Calculated properties

ZnWN₂ (P6₃mc, #186) by BEEF-vdW => computed E_g 0.00 eV
Hf₃TaN₄ (Pmm2, #25) by r²SCAN => volume per atom 11.3 Å³/atom
Cu₃SbSe₄ (I-42m, #121) by PBEsol+D3 => computed E_g 0.00 eV [experimental value: band gap = 0.31 eV]
In₃Al₃P₅As (Cm, #8) by r²SCAN => computed minimum direct energy gap 1.865 eV
scandium(III) telluride (C2/c, #15) by PBEsol (remark: without LO-TO splitting) => highest phonon wavenumber at q = 0 (without LO–TO splitting) 253 cm-1
Bi2PbSnO6 (R-3) by TM => electron band mass 0.69 m0
TiNiIrSn (I-4m2, #119) by AM05 => highest spin magnetic moment among all atomic sites 0.408 Bohr magnetons
MgLa₂GeO₆ (R-3, #148) by PBE0 => computed E_g 6.86 eV
zinc hexafluorotitanate (Fm-3m, #225) by RPA@r2SCAN => enthalpy of formation -3.10 eV per atom
Mg₄Cd₂Te₃S₃ (P1, #1) by PBEsol => static k value 8.7
Al5P2AsSb2 (R3m) by PBEsol => volume per atom 24.2 Å³/atom
SrY₂Se₄ (Fd-3m, #227) by B1WC => computed minimum direct energy gap 3.199 eV
NaTlS (P3m1) by PBEsol => min. optical phonon freq. at Γ (imag. as negative) 104.5 cm-1, mean clamped-ion dielectric constant 6.709, direction-averaged lattice contribution to the thermal conductivity at 300 K 1.164 W m-1 K-1, κ_lat ⊥ c at 300 K 1.341 W m-1 K-1, c-axis phonon thermal conductivity κ_ph at T = 300 K 0.811 W m-1 K-1, average κ_L at 300 K (isotopically pure) 1.165 W m-1 K-1
Ir₂SbAsTe₂ (Pm, #6) by r²SCAN => density of states N(E) averaged over approximately E_F ± 0.4 eV 0.062 states/eV per atom, frequency of the highest optical mode at Γ in the computed cell 249.0 cm-1, mixing energy relative to IrAsTe and IrSbTe in the Pmn21 structure 23.79 meV/atom
Ru₂Ir (P6₃/mmc, #194) by r²SCAN => ab-plane electron-phonon resistivity at 300 K 7.784 μΩ·cm, phonon-limited electrical resistivity ρ_c at 300 K 7.417 μΩ·cm, electron-phonon mass enhancement parameter λ 0.442, conduction-electron mean free path at 300 K 7.347 nm
Sn₂PbGeSe₂Te₂ (Pm, #6) by LDA => enthalpy of formation -0.24 eV per atom